DFT results

PBE+D3(BJ) predicts that Ga$_2$TeSe (R3m, rhombohedral) has a computed energy gap of 0.30 eV. Experimentally, GaTe0.5Se0.5 (alloy, monoclinic, C2/m) has a band gap of 1.8 eV (nanostructure, photoluminescence).
r2SCAN+rVV10 gives indium monosulfide (InS) (P6$_3$/mmc, hexagonal) (P63/mmc before relaxation) a computed energy gap of 1.22 eV. Experimentally, InS (β, orthorhombic, Pnnm) has a band gap of 2.07 eV (indirect).
HSE06 hybrid DFT gives In2Ga2SeTe3 (Fmm2) (-1.5% biaxial strain in the (100) plane) a computed energy gap of 0.53 eV.
PBE0@PBE predicts that MgZnO$_2$ (R-3m, rhombohedral) ([0001] axis strained by +2.4%, remaining dimensions unchanged) has a computed energy gap of 4.64 eV. Experiment gives MgZnO2 (alloy, P63mc) a band gap of 4.5 eV (film).
revPBE gives zinc silicon nitride (ZnSiN$_2$) (R3m, rhombohedral) a computed energy gap of 0.51 eV.
HSE03 gives SnGe$_3$Se$_4$ (Pm, monoclinic) a computed energy gap of 0.91 eV.
HSE06 hybrid DFT predicts that Li$_4$AgCuBi$_2$ (R3m, rhombohedral) has a computed energy gap of 0.00 eV.
HSE06@PBE predicts that AlGa5N6 (Cm) has a computed energy gap of 3.29 eV.
HSE06 hybrid DFT predicts that CdHgTe$_2$ (P3m1, trigonal) (P = 1 GPa) has a computed energy gap of 0.52 eV.
DFT (PBEsol) predicts that HfTlAlBi2 (P-4m2) has a computed energy gap of 0.00 eV.
DFT (PBE) predicts that LaCoO3 (Imma) (-3% biaxial strain in the (010) plane) has a computed energy gap of 0.00 eV. Experimentally, unstrained LaCoO3 (perovskite, R-3c) has a band gap of 0.5 eV (low-spin state, t2g to eg gap).
DFT (PBEsol) predicts that monoclinic HfO2 (P21/c) has a computed energy gap of 3.86 eV. Measurements on it find a band gap of 5.9 eV.
DFT (PBEsol) gives CoNiSi$_4$ (P4/mmm, tetragonal) (+1% [001] uniaxial strain) a computed energy gap of 0.00 eV.
rSCAN predicts that Pb3Sn2ZnS6 (P4mm) (at 0.5 GPa) has a computed energy gap of 0.40 eV.
DFT (PBEsol) gives SnGeSi2O8 (C2) (+3.6% biaxial strain in the (001) plane) a computed energy gap of 3.38 eV.
DFT (PBEsol) gives Ge$_2$ZrHfO$_6$ (Pmm2, orthorhombic) a computed energy gap of 1.39 eV.
r2SCAN meta-GGA predicts that K3ScCl6 (Fm-3m) has a computed energy gap of 4.59 eV.
DFT (PBE) gives CdAs2O6 (P-31m) a computed energy gap of 2.22 eV.
HSE06@PBE gives GeSi$_3$O$_8$ (C2/m, monoclinic) ((010) biaxial strain, ε$_∥$ = +2%, ε$_⊥$ = 0) a computed energy gap of 5.61 eV.
HSE06 hybrid DFT gives Al$_5$GaP$_6$ (P31m, trigonal) ((0001) biaxial strain, ε$_∥$ = +1.6%, ε$_⊥$ = 0) a computed energy gap of 2.47 eV.
GW (G₀W₀@PBE) predicts that RbO4Cl (F-43m) (+2.4% biaxial strain in the (001) plane) has a computed energy gap of 8.37 eV.
HSE06@PBE gives Na$_6$LiAgS$_4$ (C2/m, monoclinic) ((010) biaxial strain, ε$_∥$ = +2%, ε$_⊥$ = 0) a computed energy gap of 3.34 eV.
r2SCANh+D4 gives Cu$_2$In$_2$S$_3$Se (C2, monoclinic) ([010] axis strained by +1%, remaining dimensions unchanged) a computed energy gap of 0.90 eV. Experiment gives CuInSe0.5S1.5 (alloy, I-42d) a band gap of 1.33 eV (film, 295 K, optical transmission).
HSE06@PBE predicts that silica (SiO$_2$) (C2, monoclinic) (P = 5 GPa) has a computed energy gap of 7.74 eV. Experimentally, SiO2 (hexagonal, P3121) at ambient pressure has a band gap of 8.9 eV (direct).